First-principles data

| Formula | Symmetry | Case | Theory | Result | observed |
|---|---|---|---|---|---|
| Li2NbO6Ta | No. 5 | ε_[010] = +2.4%, uniaxial | GGA-PBEsol | mean atomic volume 12 Å³/atom | - |
| CdS | P3m1 | - | GGA-PBEsol | effective mass of electrons 0.11 m0 | CdS (wurtzite, P63mc): electron mass = 0.21 m_e (300 K) |
| AuGaLi2 | No. 216 | - | LDA | electronic density of states near the Fermi level (within about 0.2 eV) 0.284 states/eV per atom; ⟨v_F⟩ 10.69 10⁵ m/s | - |
| cubic PSn | - | ε_[001] = +1.5%, uniaxial | PET-MAD-S 1.6 (machine-learned potential) | frequency of the lowest Γ-point optical mode (negative values denote imaginary frequencies) -84.71 cm⁻¹ | - |
| CoMnNi4Pt2 | No. 25 | - | PET-OMat-S (machine-learned potential) | Voigt–Reuss–Hill shear modulus 88.35 GPa; isotropic Young's modulus in the Voigt–Reuss–Hill (VRH) scheme 227.7 GPa; Poisson's ratio from the Hill-averaged bulk and shear moduli 0.289; longitudinal wave speed c_L in a polycrystal 4.911 km s⁻¹; transverse wave speed c_T in a polycrystalline solid 2.677 km s⁻¹; Debye temperature from elastic constants 383.7 K | - |
| MoN2Nb | No. 164 | - | SevenNet-l3i5 (machine-learned potential) | C44 81.51 GPa | - |
| Ga2LaLuO6 | No. 123 | - | GGA-PBE | density 7.923 g/cc; mean nearest-neighbor separation 2.077 Å; unit cell dimension a 3.863 Å; lattice constant c 7.716 Å; average Lu-site bond length (12 nearest neighbors) 2.695 Å | - |
| Al2C4Ti3W3 | No. 156 | - | GGA-PBEsol | mean atomic volume 12 Å³/atom | - |
| BrCrS | - | nanosheet, -2.4% in-plane uniaxial strain perpendicular to the shortest lattice vector | HSE | largest atomic spin magnetic moment 2.849 μ_B | - |
| Ca2HfO6Zr | No. 123 | - | GGA-PBE | density 5.295 g/cc; mean nearest-neighbor separation 2.226 Å; unit cell dimension a 5.826 Å; lattice constant c 4.119 Å; average Ca-site bond length (12 nearest neighbors) 2.913 Å | - |
| thiospinel CuS4Ti2 | - | -1% (001) biaxial strain | GFN1-xTB (tight binding) | mean atomic volume 18 Å³/atom | unstrained CuS4Ti2 (Fd-3m): volume = 17.89 Å³/atom (293 K, diffraction) |
| Cd3Se2Te | No. 36 | - | bond-order (force field) | mean atomic volume 30 Å³/atom | - |